Simulation summary

With r²SCAN, we obtain for Hf3AlO (Cmcm) a magnetization M of 0.00 μ_B/atom.
Calculations on orthorhombic SrNi2Al5 intermetallic (Immm) with r²SCAN yield a magnetization M of 0.00 μ_B/atom.
With HSE, we obtain for orthorhombic mercury(II) arsenate (Cmce) a magnetization M of 0.00 μ_B/atom.
In experiments on PrCo12B6 (R-3m), the saturation moment per atom is 0.442 μB (4 K, at 2 T). With r²SCAN, we obtain for PrCo12B6 (R-3m) (remark: 4f moments left out) a magnetization M of 0.51 μ_B/atom.
With r2SCAN+rVV10, we obtain for monoclinic Ba2Rh2Sn intermetallic (C2/c) a magnetization M of 0.00 μ_B/atom.
Calculations on orthorhombic lanthanum gold silicide (La3Au4Si4) (Immm) with r2SCAN+rVV10 yield a magnetization M of 0.00 μ_B/atom.
With r²SCAN, we obtain for DyRuGa3 (Pm-3m) (remark: 4f moments left out) a magnetization M of 0.00 μ_B/atom.
With r²SCAN, we obtain for tetragonal AgCu2PSe4 (I-42m) a magnetization M of 0.00 μ_B/atom.
Calculations on orthorhombic CaPtIn2 intermetallic (Cmcm) with r²SCAN yield a magnetization M of 0.00 μ_B/atom.
With r²SCAN, we obtain for orthorhombic Sc2Ni3 intermetallic (Cmce) a magnetization M of 0.00 μ_B/atom.
Calculations on orthorhombic yttrium cobalt gallium carbide (YCo2GaC) (Cmcm) with r²SCAN yield a magnetization M of 0.00 μ_B/atom.
Calculations on monoclinic hafnium molybdate (C2/c) with r2SCAN+rVV10 yield a magnetization M of 0.00 μ_B/atom.
Calculations on orthorhombic lanthanum gallium oxide (La4Ga6O15) (Ima2) with r2SCANh yield a magnetization M of 0.00 μ_B/atom.
With r²SCAN, we obtain for TmTa2B6 (P6/mmm) (remark: 4f moments left out) a magnetization M of 0.00 μ_B/atom.
With r²SCAN, we obtain for tetragonal gadolinium iron germanide (GdFe2Ge2) (I4/mmm) (remark: the magnetic order is undecided) a magnetization M of 2.47 μ_B/atom.
Calculations on orthorhombic Cu2Ga2Te3S (Fmm2) with r2SCAN+rVV10 yield a magnetization M of 0.00 μ_B/atom.
With r²SCAN, we obtain for cubic AuZnGa intermetallic (F-43m) a magnetization M of 0.00 μ_B/atom.
With r2SCAN+rVV10, we obtain for tetragonal barium bismuth hydride (Ba9Bi4H) (I4/m) (remark: the magnetic order is undecided) a magnetization M of 0.07 μ_B/atom.
With r2SCAN+rVV10, we obtain for cubic bismuth rhodium telluride (BiRhTe) (P213) a magnetization M of 0.00 μ_B/atom.
With r²SCAN, we obtain for Hf2NS (P63/mmc) a magnetization M of 0.00 μ_B/atom.
With r²SCAN, we obtain for CsAcNb2O7 (P4/mmm) a magnetization M of 0.00 μ_B/atom.
Calculations on K5AgI4 (I4/mmm) with r2SCAN+rVV10 yield a magnetization M of 0.00 μ_B/atom.
With r²SCAN, we obtain for tetragonal Pa2Pd2Sn intermetallic (P4/mbm) a magnetization M of 0.00 μ_B/atom.
As measured, Ba2NiOsO6 (P-3m1) has a saturation moment per atom of 0.071 μB (powder, 5 K, SQUID isothermal magnetization). Calculations on trigonal barium nickel osmium oxide (Ba2NiOsO6) (P-3m1) with r²SCAN (remark: the magnetic order is undecided) yield a magnetization M of 0.27 μ_B/atom.